manganese(III) hydroxide (Cc) / r2SCAN+rVV10 / average volume per atom 8 Å³ per atom
Br<sub>6</sub>Cu<sub>2</sub>Sn (C2/m) / HSEsol / average volume per atom 30 Å³ per atom
Be<sub>2</sub>CoPt (Fm-3m) / DFT-r2SCAN / average volume per atom 10 Å³ per atom
manganese chromate (C2/m) / r2SCAN+rVV10 / average volume per atom 10 Å³ per atom [experiment: MnCrO4 (Cmcm): volume = 12.84 Å³/atom (298 K, diffraction)]
Ge<sub>2</sub>O<sub>6</sub>Th (C2/m) / DFT-HSE06 / average volume per atom 12 Å³ per atom
tungsten difluoride dioxide (Pmc2<sub>1</sub>) / HSE06+D3 / average volume per atom 19 Å³ per atom
Os<sub>4</sub>YbZr (P-3m1) / DFT-r2SCAN / average volume per atom 17 Å³ per atom
Hg<sub>3</sub>Se<sub>4</sub>Tl<sub>2</sub> (C222) / r2SCAN+rVV10 / average volume per atom 28 Å³ per atom [experiment: Hg3Se4Tl2 (C2/c): volume = 27.26 Å³/atom (293 K, diffraction)]
C<sub>5</sub>H<sub>10</sub>PN (P1) / r2SCAN+D4 / average volume per atom 10 Å³ per atom
AlPd<sub>6</sub>Tl (P4/mmm) / DFT-r2SCAN / average volume per atom 16 Å³ per atom
I<sub>6</sub>MnNb (P-31m) / r2SCAN+U+rVV10 / average volume per atom 37 Å³ per atom
IF (C2/c) / DFT-r2SCAN / average volume per atom 29 Å³ per atom
CrB-type niobium monoboride (Cmcm) / DFT-r2SCAN / average volume per atom 11 Å³ per atom [experiment: volume = 11.39 Å³/atom (diffraction)]
CsPrTe<sub>3</sub>Zn (Cmcm) / DFT-r2SCAN / average volume per atom 39 Å³ per atom [experiment: volume = 37.15 Å³/atom (153 K, diffraction)]
Mn<sub>5</sub>Rh<sub>4</sub>Te<sub>5</sub> (I-4) / DFT-r2SCAN / average volume per atom 20 Å³ per atom
BIrTa (Pmma) / DFT-PBE / average volume per atom 13 Å³ per atom